Task: estimate the PBEsol result for rhombohedral LiVF3 in R-3 (-0.5% (0001) biaxial strain).
Answer: theoretical band gap 1.97 eV

Q: What does PBE give for monoclinic LiCo2O4 in P2/m?
A: The theoretical band gap is 0.00 eV.

Q: What does PBEsol give for CrTi5ZrN7 in I4mm (+3.6% shear strain between [001] and [100])?
A: The theoretical band gap is 0.00 eV.

Task: estimate the PBE result for orthorhombic Ba2ZrTiO6 in Pmm2 (pressure: 9 GPa).
Answer: theoretical band gap 2.42 eV
As measured, Ba2ZrTiO6 (alloy, Pm-3m) at ambient pressure has a band gap of 3.3 eV (diffuse reflectance).

Task: estimate the WC result for hexagonal chromium(III) phosphide in P63/mmc.
Answer: theoretical band gap 0.00 eV

Task: estimate the PBE result for rhombohedral CoNiSi4 in R-3m (+0.75% [11-20] uniaxial strain).
Answer: theoretical band gap 0.00 eV

Task: estimate the HSE06@PBE result for rhombohedral zinc tin trioxide in R32.
Answer: theoretical band gap 2.74 eV
In experiments on ZnSnO3 (R-3), the band gap is 3.7 eV (powder, optical absorption).

Q: What does LDA (VWN) give for trigonal TiVI6 in P-31m (+1% [0001] uniaxial strain)?
A: The theoretical band gap is 0.00 eV.

Task: estimate the HSE06@PBE result for petedunnite (CaZnSi2O6).
Answer: theoretical band gap 6.23 eV

Task: estimate the HSE06 result for rhombohedral ScInO3 in R32 (+2% (0001) biaxial strain).
Answer: theoretical band gap 4.24 eV

Q: What does HSE06 give for 6H-SiC in P63mc (-1.5% uniaxial strain along [0001])?
A: The theoretical band gap is 2.86 eV.
Measurements on unstrained SiC (6H, P63mc) find a band gap of 3.0 eV (300 K).

Task: estimate the LDA result for tetragonal niobium monoarsenide in I41md.
Answer: theoretical band gap 0.00 eV
In experiments on it, the band gap is 0 eV (metallic, no gap).

Q: What does PBE give for trigonal In5AlAs6 in P3m1 (-2.25% (0001) biaxial strain) (remark: doubtful: so small a gap may close between the k-points)?
A: The theoretical band gap is 0.09 eV.

Task: estimate the revPBE result for rhombohedral LiSr3TaO6 in R-3c.
Answer: theoretical band gap 3.89 eV

Q: What does HSE06@PBE give for zinc-blende ZnS in F-43m (+1% uniaxial strain along [111])?
A: The theoretical band gap is 3.35 eV.
When unstrained ZnS (β, F-43m) is measured, the band gap is 3.6 eV (0 K).

Q: What does PBE give for CoNiGeSi in P21/m (+0.75% uniaxial strain along [001])?
A: The theoretical band gap is 0.00 eV.

Q: What does PW91 give for orthorhombic InBAsSb in Pmm2?
A: The theoretical band gap is 0.00 eV.

Task: estimate the HSE06@PBE result for double perovskite Ba2LuSbO6.
Answer: theoretical band gap 5.41 eV

Task: estimate the HSE06+D3(BJ) result for rhombohedral CdHgSeTe in R3m.
Answer: theoretical band gap 0.29 eV

Task: estimate the revPBE result for Zr4Co7Ge6 in Im-3m (+1% uniaxial strain along [001]).
Answer: theoretical band gap 0.00 eV

Q: What does GW (G0W0 from PBE) give for trigonal lithium zirconium nitride in P-3m1?
A: The theoretical band gap is 2.58 eV.

Task: estimate the vdW-DF-cx result for monoclinic TiSn3S5Se3 in Pm.
Answer: theoretical band gap 0.00 eV

Q: What does r2SCAN give for monoclinic WMoTe4 in P21/m (-1.6% (001) biaxial strain)?
A: The theoretical band gap is 0.00 eV.

Q: What does LDA give for trigonal Ba2TiNbS6 in P-3m1?
A: The theoretical band gap is 0.00 eV.